At the DFT-PBE level, D022 niobium trialuminide shows a lowest optical phonon at the zone centre (negative if imaginary) of 167.6 cm⁻¹. According to EAM (force field), Pt2Cu3Al5 (P4/mmm) (+1.5% biaxial strain in the (001) plane) (remark: doubtful: it relaxed to a cell whose proportions differ from the given one's by over 8%) has an energy relative to the unstrained cell of 2.401 meV/atom and a mean in-plane stress, positive in tension of 1.747 GPa. At the DFT-PBE level, a free-standing 2D crystal of HfZrNbSe6 shows a lattice constant a of 6.368 Å, a mean distance to the nearest neighbour of 2.647 Å, a height between the outermost atoms of 3.234 Å, a shortest distance from Zr to its first shell of neighbours of 2.697 Å and a longest distance from Zr to its first shell of neighbours of 2.697 Å. At the DFT-PBEsol level, Ag2NiSn (F-43m) shows a volume of 16.1 Å³ per atom. According to DFT-PBE, MgGeO3 (magnesium metagermanate) (C2/c, monoclinic) has a mean electron mass of 0.37 electron masses. According to DFT-PBEsol, O3-NaVO2 ((001)-plane biaxial strain: +1.5%) (remark: not the ground state; without LO-TO splitting) has a top optical phonon of 501 cm⁻¹. According to r2SCAN+SOC, La4BiSb (Cmmm, orthorhombic) (remark: doubtful: it includes the strain energy of another functional's geometry) has an energy relative to the I4mm order of -4.762 meV/atom. At the DFT-PBE level, ordered Ge0.1Si0.9 (R3m, rhombohedral) (-1% [1-100] uniaxial strain) shows a hole mass (harmonic mean over directions) of 0.206 m_e, an energy relative to the unstrained cell of 1.046 meV/atom and a uniaxial stress, positive in tension of -1.577 GPa. At the DFT-r2SCAN level, Nb4AsP3 (C2) (+1.6% biaxial strain in the (001) plane) shows a longest distance from Nb to its first shell of neighbours of 2.623 Å and a strain normal to the (001) plane of -0.674 %. At the PET-MAD-S 1.6 (machine-learned potential) level, TaW (P2/m) (+0.5% uniaxial strain along [100]) shows an energy relative to the unstrained cell of 0.267 meV/atom and a uniaxial stress, positive in tension of 1.007 GPa. According to DFT-PBEsol, Ga2NbSbO8 (Cm) has a static permittivity of 15.6. According to PET-MAD-S 1.6 (machine-learned potential), tetragonal BTO (P4mm, tetragonal) ((100)-plane biaxial strain: -1.5%) has a volume of 12.7 Å³ per atom. In experiments on unstrained BaTiO3 (P4mm), the volume is 12.86 Å³/atom (diffraction).